DFT results

We ran r2SCAN+D3(BJ) on zinc-blende CdS and found that its E − EWZ is 2.23 meV/atom.
When an ultrathin sheet of HfSnS2Se2 (uniaxially strained in-plane by -1.5%, normal to a shortest lattice vector) is calculated with HSE06, the calculated minimum direct energy gap is 1.061 eV.
We ran PBE on LaCu2InO4 [#12] ((001) biaxial strain, ε = -1%) and found that its calculated minimum direct energy gap is 1.279 eV.
We ran PBEsol on KNaGeF6 [#216] ((001) biaxial strain, ε = -1.5%) and found that its average volume per atom is 15 Å³/atom.
We ran r2SCAN+D3(BJ) on 1T-TiSe2 (at a pressure of 3 GPa) and found that its near-Fermi-level density of states (DOS, window half-width ≈ 0.2 eV) is 0.248 states/eV per atom and its average band velocity magnitude at EF is 3.711 10⁵ m/s.
When GeSn2N4 [#11] is calculated with PET-MAD-S 1.6 (machine-learned potential), the ΔEf is 0.1 eV atom⁻¹.
When SnSi5Ge6 [#25] (uniaxially strained by -1.5% along [010]) is calculated with LDA, the average volume per atom is 21 Å³/atom.
When GeSiO4 [Pmma] is calculated with rigid-ion Morse (force field), the average volume per atom is 19 Å³/atom.
We ran PBEsol on TiCoNiSi6 [#156] (uniaxially strained by +2% along [1-100]) (remark: doubtful: the average over energy may be far from the value at the Fermi level itself, and can even change the other way) and found that its near-Fermi-level density of states (DOS, window half-width ≈ 0.2 eV) is 0.260 states/eV per atom.
When Ga5As3Sb2 [#44] is calculated with SevenNet-0 (machine-learned potential), the ΔEf is -0.3 eV atom⁻¹.
When IrPtGe2 [#26] is calculated with PBE, the near-Fermi-level density of states (DOS, window half-width ≈ 0.2 eV) is 0.166 states/eV per atom.
We ran TPSS on an ultrathin sheet of Sb4S3Se3 and found that its calculated minimum direct energy gap is 1.301 eV.
We ran HSE06@PBE on LuAlO3 [#167] and found that its calculated band gap is 6.9 eV.
We ran B3LYP on PbZnSSe [#160] (constrained to the PbSnSSe lattice) and found that its calculated minimum direct energy gap is 1.546 eV.
We ran PBEsol on PtCu4Al2 [#160] (uniaxially strained by +1.6% along [0001]) and found that its mean ε_trans is -0.426 %.
When InGaAlN3 [#44] ((001) biaxial strain, ε = +2.4%) is calculated with PET-OMat-S (machine-learned potential), the average volume per atom is 13 Å³/atom.
When CdZn5O6 [Cm] (+0.8% biaxial strain in the (100) plane) is calculated with PBE, the a-axis length is 17.30 angstrom, the lattice parameter b is 3.350 angstrom, the unit cell dimension c is 5.420 angstrom, the crystal density is 5.660 g/cc, the average nearest-neighbor distance ⟨dNN⟩ is 2.014 angstrom and the shortest Cd nearest-neighbour distance is 2.176 angstrom.
We ran PET-MAD-S 1.6 (machine-learned potential) on CsW2N6 [#227] and found that its average volume per atom is 18 Å³/atom.
We ran PBE on InGaN2 [#156] (uniaxially strained by -1.5% along [1-100]) and found that its minimum optical phonon frequency ω_min at the Γ point (imaginary modes negative) is 103.2 cm⁻¹.
We ran PBE on Sr2HfRuO6 [C2/m] (+1% biaxial strain in the (100) plane) and found that its near-Fermi-level density of states (DOS, window half-width ≈ 0.2 eV) is 0.267 states/eV per atom, its spin polarization around the Fermi energy is -98.78 % and its maximum atom-resolved spin moment is 1.455 μ_B.
When Ti [P6/mmm] (+1% biaxial strain in the (10-10) plane) is calculated with MEAM (force field), the minimum optical phonon frequency ω_min at the Γ point (imaginary modes negative) is 90.60 cm⁻¹.
We ran r2SCAN on HgCoVO4 [#63] and found that its total magnetic moment per atom is 0.6 μB/atom.
Experimentally, Ba2YInTe5 (Cmc21) has a volume of 35.49 Å³/atom (153 K, diffraction). When Ba2YInTe5 [#36] is calculated with PBE, the average volume per atom is 37 Å³/atom.
We ran PBE on CdGeNP [#156] (remark: without LO-TO splitting) and found that its ω_max(Γ) is 686 cm⁻¹.
When AlBNP [#156] ((0001) biaxial strain, ε = -2%) is calculated with r2SCAN, the calculated band gap is 1.3 eV.
We ran PET-MAD-S 1.6 (machine-learned potential) on TaNbC2 [#187] (constrained to the TaNbN2 lattice) (remark: without LO-TO splitting) and found that its ω_max(Γ) is 637 cm⁻¹.
When SrSnO3 [#221] (constrained to the BaSnO3 lattice) is calculated with PET-OMAD-S (machine-learned potential), the bulk modulus B0 is 120 GPa.
When HfSi2C3 [#156] is calculated with PBE, the hole conductivity effective mass (directional harmonic mean) is 2.219 m_e.
We ran PBEsol on Ga2BSbAs2 [#156] and found that its calculated minimum direct energy gap is 0.704 eV.
We ran PBE on Si5C4Ge [#82] ((001) biaxial strain, ε = -1%) and found that its average volume per atom is 12 Å³/atom.
We ran r2SCAN on InBN2 [#156] and found that its me* is 0.20 m_e.
When RbTi2CP [#99] is calculated with LDA, the average volume per atom is 22 Å³/atom.